Computed values

Au3Ga2 (P-3m1); r2SCAN; density of states N(E) averaged over approximately E_F ± 0.2 eV 0.283 states/eV per atom
tetragonal Fe₂B (I4/mcm), external pressure of 16 GPa; PBEsol; minimum optical phonon frequency ω_min at the Γ point (imaginary modes negative) 215.1 cm^-1
K₂AcSbSe₄ (P2/m); PBEsol; incompressibility 34 GPa
ScLaSi₂ (Amm2); TM; formation energy per atom -0.78 eV/atom
Sb₂SiO₅ (Cmc2₁); HLE17; theoretical energy gap 3.47 eV
MgY2Au (P4/mmm); HSE06; density of states N(E) averaged over approximately E_F ± 0.2 eV 0.587 states/eV per atom; average Fermi velocity 4.728 10⁵ m/s; Voigt–Reuss–Hill shear modulus 33.79 GPa; VRH-averaged elastic modulus E 85.30 GPa; C11 103.3 GPa; C12 50.60 GPa
Ti₃VSi₂ (Cmmm); SevenNet-l3i5 (machine-learned potential) (remark: doubtful: it relaxed to a cell whose proportions differ from the given one's by over 8%); minimum optical phonon frequency ω_min at the Γ point (imaginary modes negative) 137.9 cm^-1
AgCuCdSnSe₂S₂ (P1); r²SCAN+rVV10 (remark: doubtful: the gap is so narrow that the bands may be inverted); m_e* 0.06 m0
Tl₄GeBi₂S (I-42m); SevenNet-l3i5 (machine-learned potential); C44 7.65 GPa; Poisson's ratio ν_H in the Hill approximation 0.443; isotropic aggregate V_P 2.375 km/s; polycrystalline shear wave velocity 0.762 km/s; Debye temperature (elastic) 77.70 K
ReRh₂ (Cmcm); optB88-vdW; density of states N(E) averaged over approximately E_F ± 0.2 eV 0.678 states/eV per atom
Nb₃Pd₂ (I4/mmm), biaxially strained by +3% in the (001) plane, cell otherwise fixed; optB88-vdW; density of states N(E) averaged over approximately E_F ± 0.2 eV 0.882 states/eV per atom
WTiS2Se2 (P-6m2); GFN1-xTB (tight binding) (remark: doubtful: so small a gap may close between the k-points); theoretical energy gap 0.05 eV
epsilon-MoO₃, +4.5% isotropic strain within the (001) plane; r²SCAN+rVV10 (remark: without LO-TO splitting); highest phonon wavenumber at q = 0 (without LO–TO splitting) 1035 cm^-1 [experiment: unstrained MoO3 (Pnma): highest zone-centre phonon 996 cm⁻¹ (298 K, b_u Mo-O stretch, infrared)]
Ba₂InO₃Br (P4/nmm); evGW@r²SCAN; theoretical minimum direct band gap 4.329 eV
Rb2PdOSe (Imm2), +1.8% shear strain between [010] and [001]; PET-OMat-S (machine-learned potential); E(ε) − E(0) 0.136 meV atom⁻¹; shear stress component 0.097 GPa
B₃PAsSb (P3m1); PBEsol; C13 42.95 GPa; C33 327.4 GPa; C44 103.0 GPa; Poisson's ratio ν_H in the Hill approximation 0.165; theoretical Vickers hardness (H_v, empirical model) 17.26 GPa; isotropic aggregate V_P 7.535 km/s
VP (I4₁md); r2SCAN; cell volume per atom 13.2 Å^3/atom [experiment: VP (P63/mmc): volume 13.62 Å³/atom (diffraction)]
wurtzite GaSb; r2SCAN; incompressibility 53 GPa [experiment: GaSb (zincblende, F-43m): bulk modulus 57 GPa]
AlP (P4₂/mnm), -3% isotropic strain within the (100) plane; r2SCAN; theoretical energy gap 2.08 eV [experiment: unstrained AlP (F-43m): band gap 2.45 eV (300 K)]
TiSi (P4/mmm); HSE06; theoretical energy gap 0.00 eV [experiment: TiSi (Pnma): band gap 0 eV (metallic, no gap)]
Al₄GaNAs₄ (I-4); GFN1-xTB (tight binding); Voigt–Reuss–Hill shear modulus 32.83 GPa; VRH-averaged elastic modulus E 85.12 GPa; C11 107.4 GPa; C12 47.35 GPa; C13 54.93 GPa; C33 97.54 GPa
Na₄HCl₂Br (P2/m); vdW-DF3-opt2; theoretical minimum direct band gap 3.915 eV
ZrPt₂Ni (P4/mmm); PBEsol; minimum optical phonon frequency ω_min at the Γ point (imaginary modes negative) 104.3 cm^-1
Mn₂AlB₂ MAB phase, -2% uniaxial strain parallel to [100]; PET-OMat-S (machine-learned potential) (remark: without LO-TO splitting); highest phonon wavenumber at q = 0 (without LO–TO splitting) 920 cm^-1
NaCuHgSiSSe₃ (P1); HSE06; theoretical energy gap 1.36 eV
CuNiCrS₄ (I222); vdW-DF-cx; cell volume per atom 18.1 Å^3/atom
cubic CaZrF₆ (Fm-3m), +2.4% isotropic strain within the (001) plane; r2SCAN; cell volume per atom 20.3 Å^3/atom
K₃Na₃H₄F₂ (Cm); PBEsol; average high-frequency dielectric constant 2.650; zero-frequency electronic refractive index (directional average) 1.628
InGa3P2Sb2 (R3m), +1.5% shear strain between [11-20] and [1-100]; SOGGA (remark: without LO-TO splitting); highest phonon wavenumber at q = 0 (without LO–TO splitting) 355 cm^-1
Cd₃Sn₂SeTe₄ (I4mm); HSE06; cell volume per atom 28.7 Å^3/atom
Pb3SSe2 (P-3m1); PET-MAD-S 1.6 (machine-learned potential); incompressibility 50 GPa
WRh (P4/nmm); LDA; incompressibility 330 GPa